Simulation summary

Within DFT (r2SCAN), CaYCo (Cmcm) (spins ferromagnetic) is found to have a cell volume per atom of 28.2 Å^3/atom.

Within DFT (r2SCAN), hexagonal CLu2N2O2 (P63/mmc) is found to have a calculated energy band gap of 4.25 eV.

Within hybrid DFT (HSE06), monoclinic BiInZn (Cm) is found to have a cell volume per atom of 25.9 Å^3/atom.

Within AM05, orthorhombic MoN3Ti2 (Immm) is found to have an electronic DOS in a window of about ±0.2 eV centered on the Fermi energy of 0.450 states/eV per atom.

Within DFT (r2SCAN), orthorhombic Ge2MnY (Cmcm) (remark: not the ground state) is found to have a net magnetic moment μ of 0.82 μB per atom.

Within DFT (PBEsol), tetragonal Ca3O5Si (I4/mcm) is found to have a Voigt–Reuss–Hill shear modulus of 63.81 GPa, a Young's modulus (Voigt–Reuss–Hill average) of 158.9 GPa, a stiffness matrix element C11 of 171.0 GPa, a stiffness matrix element C12 of 48.10 GPa and a stiffness matrix element C13 of 78.02 GPa. In experiments on Ca3O5Si (phase not stated), the Young's modulus is 135 GPa.

Within DFT (LDA), tetragonal CdMoPt2 (P4/mmm) is found to have a cell volume per atom of 15.4 Å^3/atom.

tetragonal Co3Fe4Pd (I4/mmm) was studied in MACE-MPA-0 (machine-learned potential) (remark: doubtful: it relaxed to a cell whose proportions differ from the given one's by over 8%), where its lowest optical phonon frequency at Γ (imaginary shown as negative) equals 142.7 1/cm.

monoclinic C2N5Ti7 (C2/m) (at 12 GPa) was studied in DFT (r2SCAN), where its cell volume per atom equals 9.3 Å^3/atom.

Within DFT (PBEsol), orthorhombic Co5Ge3 (Cmmm) (-1.2% biaxial strain in the (010) plane) is found to have an a-axis lattice constant of 6.409 Å, a b of 7.606 Å, a unit cell dimension c of 3.651 Å, a D_calc of 9.565 g cm⁻³, an average nearest-neighbor distance of 2.375 Å and a shortest Co nearest-neighbour distance of 2.285 Å.

orthorhombic Bi3MnRu (Cmmm) was studied in MACE-MPA-0 (machine-learned potential), where its cell volume per atom equals 25.2 Å^3/atom.

tetragonal AgAlSe2 (P-4m2) was studied in hybrid DFT (HSE06), where its calculated smallest valence-to-conduction band gap at the same k-point equals 1.829 eV and its median optical transition energy equals 6.655 eV. Measurements on AgAlSe2 (I-42d) find a band gap of 2.5 eV.

Si2PN3 (P21) (on the lattice of Ge2PN3) was studied in GW (G0W0@HSE06), where its calculated smallest valence-to-conduction band gap at the same k-point equals 3.257 eV and its median optical transition energy equals 7.061 eV.

Within DFT (r2SCAN), Fe2CuAlC (P4/mmm) (remark: doubtful) is found to have a stiffness matrix element C44 of 64.66 GPa, an orbital moment of the most magnetic element of 0.036 μ_B, a Poisson's ratio (Hill) of 0.304, a longitudinal sound velocity vl (polycrystalline) of 6.681 km s⁻¹, an aggregate shear-wave velocity VS of 3.545 km s⁻¹ and a Debye characteristic temperature from elastic data of 528.1 K.

Within DFT (LDA), CFN (Imm2) (at 2 GPa) is found to have an average electron effective mass of 0.88 m_e.

Within HSEsol, LaAsO4 (I41/amd) (-2% biaxial strain in the (001) plane) is found to have a calculated energy band gap of 5.98 eV.

Within DFT (PBEsol), trigonal CdMgS6Zn4 (P3m1) (remark: without LO-TO splitting) is found to have a highest-frequency Γ mode without LO–TO splitting of 394 1/cm.

Within PET-OMat-S (machine-learned potential), rhombohedral NaRhSe2 (R-3m) is found to have a stiffness matrix element C44 of 19.32 GPa, a Poisson's ratio (Hill) of 0.293, a longitudinal sound velocity vl (polycrystalline) of 3.945 km s⁻¹, an aggregate shear-wave velocity VS of 2.134 km s⁻¹ and a Debye characteristic temperature from elastic data of 257.3 K.

Within DFT (r2SCAN), chalcopyrite GeMgP2 is found to have a calculated energy band gap of 1.74 eV. In experiments on GeMgP2 (sphalerite, F-43m), the band gap is 2.0 eV.

BaAgCuPb2 (P4/nmm) was studied in hybrid DFT (HSE06), where its formation enthalpy equals -0.29 eV/atom.

tetragonal Co4Ga (I4/m) was studied in hybrid DFT (HSE06) (remark: doubtful: it includes the strain energy of another functional's geometry), where its formation enthalpy equals -0.16 eV/atom.

Within DFT (r2SCAN), thortveitite-type O7V2Zn2 (+1.8% shear strain between [010] and [100]) (remark: doubtful: the cells may differ in a second way, such as a distortion that only some of them made, so their differences needn't come from the stated change) is found to have an average electron effective mass of 1.43 m_e.

CdGeO3 (R-3c) was studied in PBEsol+D3, where its average electron effective mass equals 0.18 m_e.

cubic BaBi2 (Fd-3m) was studied in BLYP, where its electronic DOS in a window of about ±0.2 eV centered on the Fermi energy equals 0.664 states/eV per atom.

Within hybrid DFT (HSE06), trigonal Cr2FeO8Sr (P-3m1) (+2% uniaxial strain along [11-20]) is found to have a calculated energy band gap of 0.00 eV.

Within LAK, cubic Ag2HfO6S (Fm-3m) is found to have a calculated smallest valence-to-conduction band gap at the same k-point of 2.904 eV.

Within MACE-MPA-0 (machine-learned potential), tetragonal Hg3N4W (I-42m) (+1% uniaxial strain along [001]) is found to have a cell volume per atom of 16.6 Å^3/atom.

Within MACE-MPA-0 (machine-learned potential), trigonal Al2Fe9Ga (P-3m1) is found to have a cell volume per atom of 12.0 Å^3/atom.

ScAgSe2 (R-3m) was studied in LAK, where its formation enthalpy equals -1.22 eV/atom.

tetragonal C2Ca (I4/mmm) was studied in PET-MAD-S 1.6 (machine-learned potential), where its cell volume per atom equals 16.2 Å^3/atom. Experimentally, C2Ca (P-1) has a volume of 16.32 Å³/atom (diffraction).

tetragonal Cu3Ti2 (I4/mmm) (+0.75% shear strain between [001] and [100]) was studied in hybrid DFT (HSE06), where its electronic DOS in a window of about ±0.2 eV centered on the Fermi energy equals 0.407 states/eV per atom, its spin polarisation near the Fermi level equals -13.77 % and its maximum spin magnetic moment on a single atom equals 0.615 μ_B.

Within SOGGA, RbZn2Br5 (C2) (on the lattice of RbZn2I5) is found to have an average electron effective mass of 0.41 m_e.